Q: What does BEEF-vdW give for tetragonal Na3WO4Cl (P4/nmm, No. 129)?
A: The volume is 17.5 Å³ per atom.
Experiment gives it a volume of 16.83 Å³/atom (293 K, diffraction).

Q: What does HSE06 hybrid DFT give for Y3Ga5O12 (Ia-3d)?
A: The static dielectric constant is 12.6.
When Y3Ga5O12 (Ia-3d) is measured, the static permittivity is 11.56 (ceramic, microwave frequency).

Task: estimate the B3LYP result for hexagonal Ti2InC (P63/mmc, No. 194).
Answer: lattice constant a 3.153 Å and lattice constant c 14.224 Å
Measurements on it find a = 3.134, c = 14.077 Å (polycrystal, X-ray diffraction).

Task: estimate the r2SCAN meta-GGA result for cubic EuTiO3 (Pm-3m, No. 221).
Answer: bulk modulus 196 GPa
Experiment gives it a bulk modulus of 180.9 GPa (cubic perovskite, powder, 300 K, high-pressure x-ray diffraction).

Q: What does LAK give for γ'-MoC (P63/mmc)?
A: The bulk modulus is 331 GPa.

Q: What does HSEsol give for BaCuSF (P4/nmm)?
A: The lattice constant a is 4.061 Å and the lattice constant c is 8.938 Å.
When it is measured, a = 4.123, c = 9.033 Å.

Q: What does GGA-PBEsol give for orthorhombic PtSi (Pnma)?
A: The lattice constant a is 5.573 Å, the lattice constant b is 3.610 Å and the lattice constant c is 5.920 Å.
When it is measured, a = 5.93 Å (oP8, on the paper's own axes).

Q: What does HSE06 with spin-orbit coupling give for orpiment (As2S3) (structure from r2SCAN with the rVV10 vdW correction)?
A: The theoretical band gap is 2.71 eV.
When it is measured, the band gap is 2.6 eV (monoclinic).

Q: What does PBEsol+U give for NaCl-type TmTe (4f electrons treated as valence)?
A: The elastic constant C33 is 107 GPa, the elastic constant C44 is 19.5 GPa and the elastic constant C66 is 19.5 GPa.
In experiments on it, the C44 is 18.6 GPa.

Task: estimate the r2SCANh result for 1T-ZrS2 (P-3m1) (remark: the highest polar mode's).
Answer: TO phonon at Γ 334 cm⁻¹

Task: estimate the rev-vdW-DF2 result for TlCl (Pm-3m).
Answer: lattice constant a 3.825 Å
As measured, it has a = 3.84 Å (CsCl type, 298 K).

Task: estimate the r2SCANh result for distorted-rutile NbO2 (I41/a, No. 88).
Answer: formation energy -2.81 eV per atom
In experiments on it, the formation enthalpy is -796.2 kJ/mol (298 K).

Task: estimate the rVV10 result for orthorhombic CsVO3 (Pbcm, No. 57).
Answer: formation energy -2.54 eV per atom

Task: estimate the r2SCANh result for γ′-Ni3Al.
Answer: elastic constant C33 272 GPa, elastic constant C44 157 GPa and elastic constant C66 157 GPa
As measured, it has a C44 of 120 GPa (γ').

Task: estimate the r2SCAN, at 300 K with vibrations result for rhombohedral Na2Mg(CO3)2 (R-3, No. 148).
Answer: volume 10.6 Å³ per atom
Experiment gives it a volume of 10.52 Å³/atom (diffraction).

Q: What does BLYP give for orthorhombic CaZn2 (Imma, No. 74)?
A: The bulk modulus is 36 GPa.